Calculated properties

Q: What does DFT-PBEsol give for Mg2Pt3Pd8 (P-1)?
A: The lowest optical phonon at the zone centre (negative if imaginary) is 79.17 cm⁻¹.

Task: estimate the MACE-MPA-0 (machine-learned potential) result for Ti2NbRu3 (P4/mmm).
Answer: elastic constant C44 55.98 GPa and Poisson's ratio (Hill average) 0.349

Task: estimate the DFT-HSE06 result for La3NTe3 (C2/m).
Answer: calculated widest gap near the Fermi level 1.816 eV and calculated gap between filled and empty levels 1.816 eV

Task: estimate the evGW0@r²SCAN result for a Na atom occupying a Si lattice site (site 2 of 3) in orthorhombic barium disilicide (1-in-16 replacement) (remark: doubtful).
Answer: calculated widest gap near the Fermi level 0.392 eV and calculated gap between filled and empty levels 0.392 eV
As measured, undoped BaSi2 (Pnma) has a band gap of 1.24 eV (diffuse reflectance).

Q: What does DFT-PBEsol give for the (101) surface of Fe5Pt4Pd (P4/mmm) (10.6 Å film)?
A: The density of states within about 0.2 eV of the Fermi level is 0.821 states/eV per atom, the spin polarisation near the Fermi level is -43.74 % and the largest spin moment on one atom is 3.074 μB.

Q: What does HSE03 give for FeIr2Rh (I4/mmm)?
A: The net magnetic moment is 0.96 μB/atom.

Task: estimate the MACE-MPA-0 (machine-learned potential) result for Sr substituting for Ba in BaTa4O6 (P4/mmm) (1 in 4).
Answer: substitution energy -0.10 eV

Task: estimate the BEEF-vdW result for a neutral Pd vacancy (site 1 of 3) in CaPd6Cu6 (C2/m) (26-atom simulation cell, with respect to the elemental phases) (remark: doubtful: it includes the strain energy of another functional's geometry).
Answer: formation energy 1.05 eV